First-principles data

Crystal	Symmetry	System	Theory	Remark	Result	expt.
bridgmanite (magnesium metasilicate)	Pnma, no. 62	fluorine substituting for oxygen, site 4c at 0.47 0.25 0.6	r²SCAN with HSE06 band edges	further charges may be stable	(+/−) defect level above the top of the valence band 7.07 eV; (+/−) defect level below the bottom of the conduction band 0.87 eV	-
SrCaCo(PO4)2	P-1	(001) surface, ending in Co over O, from the bulk band edges	r²SCAN+U	-	IP 5.59 eV	-
(011)-oriented Ag3SeF2 surface	Immm, no. 71	half a plane of Ag termination above F	DFT (r2SCAN)	-	scalar surface stress ½ Tr f (positive if tensile) 0.0 N/m	-
β-gallia	-	pair made of carbon substituting for oxygen and sulfur substituting for oxygen	DFT (r2SCAN)	C_O–S_O(+6) may not be converged; C_O–S_O(+4) may not be converged; the host may rearrange around C_O–S_O(+4); the host may rearrange around C_O–S_O(+6)	(6+/4+) defect level above the top of the valence band 0.48 eV	-
Ba8In8O19	Cm, no. 8	self-localized hole	DFT (r2SCAN)	-	self-trapping energy 0.62 eV; Et − Ev 1.40 eV; lattice deformation energy 0.78 eV	-
(11-20)-oriented CdAl4P4Se surface	R3m, no. 160	CdAl4P4Se termination above CdAl4P4Se	DFT (r2SCAN)	-	lowest empty surface level below the bottom of the conduction band 0.35 eV; scalar surface stress ½ Tr f (positive if tensile) 0.8 N/m	-
CaSc2O4	Cmcm	Li on Ca's site	r²SCAN with HSE06 band edges	-	acceptor ionization energy (0/−) 0.90 eV; (0/−) defect level below the bottom of the conduction band 3.59 eV	-
ordered Mg0.5Zn0.5Se	Pmn2_1, no. 31	aluminum substituting for magnesium	DD-RSH-CAM	-	(+/0) defect level above the top of the valence band 3.73 eV; donor ionization energy (+/0) 0.04 eV	-
monoclinic strontium zinc tungstate	-	lanthanum substituting for strontium, in the growth that favours it most	r²SCAN with HSE06 band edges	further charges may be stable; The perfect crystal gains by a distortion that a defect or a carrier set off in another calculation, so it is probably unstable at 0 K, and these numbers are for the undistorted form	defect formation energy ΔHD,q (q = +1, EF = EV) -3.23 eV; defect formation energy ΔHD,q (q = 0, EF = EV) 0.49 eV	-
Mg0.378Zn0.622Se	F-43m	random alloy	hybrid DFT (HSE06)	-	computed band gap with SOC 2.73 eV; computed Eg bowing factor 0.35 eV	-
Ru3Al2Si3	P-1, no. 2	antisite aluminum on the ruthenium sublattice, site 2i at 0.37 0.03 0.23, in the growth that favours it most	r²SCAN with HSE06 band edges	further charges may be stable	formation energy (EF = Eg/2) 2.23 eV	-
(0001)-oriented ordered Cs1.5Na0.5MoO4 surface	P-3m1, no. 164	half a plane of Na termination above Cs, from the bulk band edges	DFT (r2SCAN)	-	E_vac − E_CBM 0.30 eV	-
monoclinic silver(I) carbonate	-	-	DFT (r2SCAN)	-	average volume per atom 12.5 Å³/atom	volume 12.57 Å³/atom (diffraction)
BaZr2F10	C2/c, no. 15	tantalum substituting for zirconium	r²SCAN with HSE06 band edges	-	(+/0) defect level above the top of the valence band 6.39 eV; donor ionization energy (+/0) 1.90 eV	-
BaSr3F8	Pm-3m	Sr vacancy, in the growth that favours it most	r²SCAN with HSE06 band edges	further charges may be stable	formation energy (EF = Eg/2) -1.19 eV	-
Ca4As2S	I-42d	(101) surface, ending in half a plane of As over CaS, from the bulk band edges	hybrid DFT (HSE06)	-	IP 4.24 eV	-
(100)-oriented TiCu2 surface	Cmcm, no. 63	Cu termination above Ti	DFT (r2SCAN)	-	surface energy 2.31 J/m²	-
(10-10)-oriented Ba3Ga2ZrO8 surface	P-3m1, no. 164	BaGaO2 termination above 2 O	DFT (r2SCAN)	-	computed electronic band gap of the surface 4.03 eV	-
BaTm2S4	Pnma	(101) surface, ending in S over S, Tm, S and S, from the bulk band edges	r²SCAN+rVV10	4f levels left out	E_vac − E_CBM 4.38 eV	-
(010)-oriented BeGeAsP surface	Cc, no. 9	BeP termination above GeAs	DFT (r2SCAN)	-	surface energy 1.03 J/m²	-
Ag2MgGeS4	I-4, no. 82	aluminum substituting for magnesium, in the growth that favours it most	r²SCAN with HSE06 band edges	-	defect formation energy ΔHD,q (q = +1, EF = EV) -0.91 eV; defect formation energy ΔHD,q (q = -1, EF = EV) 3.51 eV; defect formation energy ΔHD,q (q = -2, EF = EV) 6.36 eV; defect formation energy ΔHD,q (q = -3, EF = EV) 9.08 eV	-
alpha-quartz germanium oxide	P3_121, no. 152	pair made of a missing germanium atom and a hydrogen interstitial	hybrid DFT (HSE06)	v_Ge–H_i(-3) may not be converged; v_Ge–H_i can rearrange into a lower defect; v_Ge(-4) may not be converged; v_Ge can rearrange into a lower defect; the host may rearrange around H_i(-1)	pairing energy for EF at the CBM (positive if bound) 2.76 eV	-
chalcopyrite Ga0.5Al0.5As	-	vanadium substituting for gallium	r²SCAN with HSE06 band edges	-	acceptor ionization energy (0/−) 1.67 eV; (0/−) defect level below the bottom of the conduction band 0.41 eV	-
(0001)-oriented CeMg2Ni9 surface	R-3m, no. 166	Ni termination above Mg	DFT (r2SCAN)	-	vacuum work function 3.61 eV	-
(100)-oriented B2 HfRh surface	-	Hf termination above Rh	DFT (r2SCAN)	-	vacuum work function 4.33 eV	-
(01-12)-oriented Hf2Ru3Sb2 surface	R3m, no. 160	2 Sb termination above 2 Ru, from the bulk band edges	hybrid DFT (HSE06)	-	E_vac − E_CBM 3.52 eV	-
ZrTeSe4	P2/m, no. 10	-	r²SCAN+rVV10	-	1L electron affinity 4.72 eV; monolayer thickness t (top to bottom atomic plane) 3.19 angstrom; single-layer strain on separation from the parent crystal 0.0 %; layer-to-layer distance in the crystal 6.15 angstrom; shortest interatomic distance between layers 3.72 angstrom	-
RuAsTe	P2_1/c, no. 14	hydrogen interstitial, in the growth that favours it most	r²SCAN with HSE06 band edges	-	defect formation energy ΔHD,q (q = +1, EF = EV) 0.66 eV; defect formation energy ΔHD,q (q = 0, EF = EV) 2.28 eV; defect formation energy ΔHD,q (q = -1, EF = EV) 3.96 eV	-
yttrium diselenide (YSe2)	P2_1/c, no. 14	(001) face, YSe2 termination above YSe2, from the bulk band edges	hybrid DFT (HSE06)	-	IP 4.82 eV	-
(010)-oriented BaZn2O3 surface	Immm, no. 71	BaZn2O3 termination above BaZn2O3	DFT (r2SCAN)	-	surface energy 0.83 J/m²	-
(110)-oriented defect chalcopyrite zinc gallium telluride surface	-	half a plane of GaTe2 termination above Te, from the bulk band edges	hybrid DFT (HSE06)	-	IP 5.90 eV	-
CdGa4Sb4Se	R3m, no. 160	oxygen substituting for antimony, site 3a at 0 0 0.95, in the growth that favours it most	r²SCAN+rVV10 with HSE06 band edges	-	defect formation energy ΔHD,q (q = +1, EF = EV) 2.39 eV; defect formation energy ΔHD,q (q = 0, EF = EV) 2.93 eV; defect formation energy ΔHD,q (q = -1, EF = EV) 3.20 eV	-